## InGa3BBi5 (space group R3m)
PET-OMat-S (machine-learned potential) results
remark: without LO-TO splitting
top optical phonon: 439 cm⁻¹

## Ca4NPTe (space group Cmcm), on the lattice of Ca4NAsTe
r2SCAN results
remark: without LO-TO splitting
top optical phonon: 492 cm⁻¹

## Fr2NaInF6 (space group Fm-3m)
PBEsol results
remark: without LO-TO splitting
top optical phonon: 458 cm⁻¹

## ordered Mg0.2Hg0.8O (space group I4/m), on the lattice of MgCd4O5
SevenNet-l3i5 (machine-learned potential) results
remark: without LO-TO splitting
top optical phonon: 427 cm⁻¹

## BaAl2SiSe6 (space group P1), +1.2% biaxial strain in the (010) plane
r2SCAN results
remark: without LO-TO splitting
top optical phonon: 437 cm⁻¹

## ordered W0.5Mo0.5S2 (space group P-6m2), -3% uniaxial strain along [11-20]
r2SCAN+D3(BJ) results
remark: without LO-TO splitting
top optical phonon: 479 cm⁻¹

## InAlBP3 (space group Cm)
PBEsol results
remark: without LO-TO splitting
top optical phonon: 685 cm⁻¹

## K2CdSiSe4 (space group I-42m)
r2SCAN results
remark: without LO-TO splitting
top optical phonon: 427 cm⁻¹

## CoCN2 (space group P63/mmc)
WC results
remark: without LO-TO splitting
top optical phonon: 1926 cm⁻¹

## ScTl2InCl6 (space group R3), +1.5% uniaxial strain along [1-100]
PBEsol results
remark: without LO-TO splitting
top optical phonon: 269 cm⁻¹

## ordered Ba0.5Sr0.5SnN2 (space group I-4), +1% uniaxial strain along [110]
r2SCAN results
remark: without LO-TO splitting
top optical phonon: 674 cm⁻¹

## WSi2 (space group Fddd)
PBEsol results
remark: without LO-TO splitting
top optical phonon: 406 cm⁻¹
expt.: WSi2 (I4/mmm): highest zone-centre phonon = 450 cm⁻¹ (film, Raman scattering)

## ordered HgSe0.5S0.25Te0.25 (space group Pm)
PBEsol results
remark: without LO-TO splitting
top optical phonon: 242 cm⁻¹

## MgHfPd2 (space group Fm-3m), +3% biaxial strain in the (111) plane
PET-OMat-S (machine-learned potential) results
remark: without LO-TO splitting
top optical phonon: 273 cm⁻¹

## SrLaNO (space group R3m)
r2SCAN results
remark: without LO-TO splitting
top optical phonon: 470 cm⁻¹

## Heusler FeCo2Ga
HSE06 results
remark: without LO-TO splitting
top optical phonon: 250 cm⁻¹

## CsBr3 (space group P-1)
r2SCAN results
remark: without LO-TO splitting
top optical phonon: 166 cm⁻¹

## KCaI2Br (space group P1), +2% biaxial strain in the (001) plane
PBEsol results
remark: without LO-TO splitting
top optical phonon: 193 cm⁻¹

## Mg6GeO8 (space group Fm-3m), -1.5% biaxial strain in the (001) plane
r2SCAN results
remark: without LO-TO splitting
top optical phonon: 639 cm⁻¹

## ordered ZnGeP1.5Sb0.5 (space group C2), on the lattice of Zn2Ge2P3As
r2SCAN results
remark: without LO-TO splitting
top optical phonon: 402 cm⁻¹

## As3PSe6 (space group Pm)
PET-OMat-S+D3(BJ) (machine-learned potential) results
remark: without LO-TO splitting
top optical phonon: 318 cm⁻¹

## C49 HfSi2, +1.5% biaxial strain in the (010) plane, other dimensions held
HSE06 results
remark: without LO-TO splitting
top optical phonon: 425 cm⁻¹

## BN (space group P-6m2)
vdW-DF-cx results
remark: without LO-TO splitting
top optical phonon: 1386 cm⁻¹
expt.: BN (hexagonal layered (h-BN), P63/mmc): highest zone-centre phonon = 1365 cm⁻¹ (powder, Raman spectroscopy)

## Sc2NS (space group R3m)
PBEsol results
remark: without LO-TO splitting
top optical phonon: 466 cm⁻¹

## 2H-SiC, +2.4% biaxial strain in the (11-20) plane
PBEsol results
remark: without LO-TO splitting
top optical phonon: 779 cm⁻¹
expt.: unstrained SiC (3-layer polytype, F-43m): highest zone-centre phonon = 795 cm⁻¹ (Raman)

## YCuTe2 (space group P-3m1)
PET-MAD-S 1.6 (machine-learned potential) results
remark: without LO-TO splitting
top optical phonon: 181 cm⁻¹

## Pd5In (space group R32)
PET-OMat-S (machine-learned potential) results
remark: without LO-TO splitting
top optical phonon: 189 cm⁻¹

## WZnAl2 (space group I-4m2), +2% biaxial strain in the (001) plane, other dimensions held
SOGGA results
remark: without LO-TO splitting
top optical phonon: 336 cm⁻¹

## HfNb2C3 (space group P-3m1)
PBEsol results
remark: without LO-TO splitting
top optical phonon: 683 cm⁻¹

## ScIn4N5 (space group I4/m)
PBEsol results
remark: without LO-TO splitting
top optical phonon: 502 cm⁻¹

## SrMgZn (space group P4/nmm)
HSE06 results
remark: without LO-TO splitting
top optical phonon: 215 cm⁻¹

## ordered Cd0.2Zn0.8Te (space group Imm2)
PET-OMAD-S (machine-learned potential) results
remark: without LO-TO splitting
top optical phonon: 189 cm⁻¹